DFT results

HISS run on AgSe2O5 [P-1], Cd substituting for Ag, 1 in 4 (remark: doubtful) finished: computed widest gap near the Fermi level = 1.853 eV
HSE06+D3(BJ) run on rhombohedral WMoS4 [R3m] finished: computed widest gap near the Fermi level = 1.240 eV, computed gap between filled and empty levels = 1.240 eV [measured: WMoS4 (alloy, P63/mmc): band gap = 1.4 eV (photoluminescence at ambient conditions)]
DD-PBE0 run on Al4P3As [Amm2] finished: computed widest gap near the Fermi level = 1.994 eV, computed gap between filled and empty levels = 1.994 eV
WC run on ZnTe [P6422], S substituting for Te, 1 in 12 finished: computed widest gap near the Fermi level = 0.559 eV, computed gap between filled and empty levels = 0.559 eV [measured: undoped ZnTe (F-43m): band gap = 2.26 eV (bulk)]
HSE06 hybrid DFT run on monoclinic Ba2WO3F4 [Cc], hydrogen incorporated on the oxygen sublattice (H_O) (site 2 of 3), 1 in every 12 substituted finished: computed widest gap near the Fermi level = 3.070 eV, computed gap between filled and empty levels = 2.349 eV, net spin moment of the cell = 1 μB, largest spin moment on one atom = 0.394 μB
HSE06 hybrid DFT run on monoclinic Tl3SCl [C2/m], neutral chlorine vacancy (V_Cl), supercell size: 30 atoms finished: computed widest gap near the Fermi level = 0.550 eV, computed gap between filled and empty levels = 0.000 eV
HSE06 hybrid DFT run on β-TeO3, indium incorporated on the tellurium sublattice (In_Te), 1 in every 8 substituted finished: computed widest gap near the Fermi level = 1.740 eV, computed gap between filled and empty levels = 0.249 eV, net spin moment of the cell = 3 μB, largest spin moment on one atom = 0.371 μB [measured: undoped TeO3 (VF3-type rhombohedral (phase I, beta-TeO3), R-3c): band gap = 3.25 eV (powder)]
r2SCAN meta-GGA run on orthorhombic SnGe5Si8 [Imm2], carbon incorporated on the germanium sublattice (C_Ge) (site 3 of 5), 1 in every 10 substituted finished: computed widest gap near the Fermi level = 0.398 eV, computed gap between filled and empty levels = 0.398 eV
mBJ run on trigonal MgPbSnSe3 [P3m1], bismuth incorporated on the tin sublattice (Bi_Sn), 1 in every 4 substituted finished: computed widest gap near the Fermi level = 0.457 eV, computed gap between filled and empty levels = 0.000 eV
BLYP run on Bi2SSeI2, free-standing 2D crystal finished: computed widest gap near the Fermi level = 1.673 eV, computed gap between filled and empty levels = 1.673 eV
BLYP run on MgGeP2 [I-42d], Sn substituting for P, 1 in 16 (remark: doubtful) finished: computed widest gap near the Fermi level = 0.623 eV [measured: undoped MgGeP2 (sphalerite, F-43m): band gap = 2.0 eV]
HSEsol run on triclinic NaC4N3 [P-1] finished: computed widest gap near the Fermi level = 4.853 eV, computed gap between filled and empty levels = 4.853 eV
DFT-LDA run on monoclinic Ga4NP3 [Cm], neutral gallium vacancy (V_Ga) (site 8 of 8), supercell size: 32 atoms finished: computed widest gap near the Fermi level = 0.430 eV, computed gap between filled and empty levels = 0.000 eV
DFT (PBEsol) run on InSiTe3, aluminum incorporated on the silicon sublattice (Al_Si) in a sheet, 1 in every 6 substituted finished: computed widest gap near the Fermi level = 0.890 eV, computed gap between filled and empty levels = 0.000 eV
r²SCAN+rVV10 run on tetragonal SrHI [P4/nmm], bromine incorporated on the iodine sublattice (Br_I), 25% Br doping finished: computed widest gap near the Fermi level = 3.984 eV, computed gap between filled and empty levels = 3.984 eV
HSE06+D3(BJ) run on Sb2SeTe2 [P-1], S substituting for Se (3-fold site), 1 in 6 finished: computed widest gap near the Fermi level = 0.247 eV, computed gap between filled and empty levels = 0.247 eV [measured: undoped Sb2SeTe2 (R-3m): band gap = 0.34 eV (296 K, optical transmission)]